Computed values

- FrAu (Pm-3m): DFT-r2SCAN mean atomic volume 40.9 Å^3/atom
- Mn3WO6 (R-3): r2SCAN+U mean atomic volume 11.9 Å^3/atom; vs expt.: volume = 11.96 Å³/atom (diffraction)
- tetragonal CrHf3N3 (P4/mmm): DFT-r2SCAN mean atomic volume 12.0 Å^3/atom
- Hf2Ti3Fe6Co2Sn3 (R-3m): DFT-r2SCAN mean atomic volume 14.6 Å^3/atom
- monoclinic CuZn3O3 (Pm): DFT-r2SCAN mean atomic volume 11.9 Å^3/atom
- hexagonal BiCoGaO6 (P6322): r2SCAN+U+rVV10 mean atomic volume 10.7 Å^3/atom
- monoclinic Tl4TiO4 (P21/m): DFT-r2SCAN mean atomic volume 21.9 Å^3/atom
- Ba2HfIrO6 (P63/mmc): DFT-r2SCAN mean atomic volume 14.4 Å^3/atom
- hexagonal MnCoSi (P-62m): DFT-r2SCAN mean atomic volume 12.0 Å^3/atom; vs expt.: MnCoSi (Pnma): volume = 12.34 Å³/atom (diffraction)
- orthorhombic Ca2La4Ni3N6 (Immm): DFT-r2SCAN mean atomic volume 16.6 Å^3/atom
- orthorhombic AcCo2Ni3 (Pmma): DFT-r2SCAN mean atomic volume 15.1 Å^3/atom
- trigonal Mg2Sc2Te5 (P-3m1): r2SCAN+rVV10 mean atomic volume 32.7 Å^3/atom